DFT results

Experiment gives RbAuCl4 (C2/c) an optical gap of 2.37 eV (layered ABX4 type, monoclinic, powder absorption spectroscopy). Calculations on rubidium tetrachloroaurate (RbAuCl4) (C2/c) (structure relaxed with r2SCAN+rVV10) with r2SCAN0 yield a calculated band-gap energy of 4.1 eV.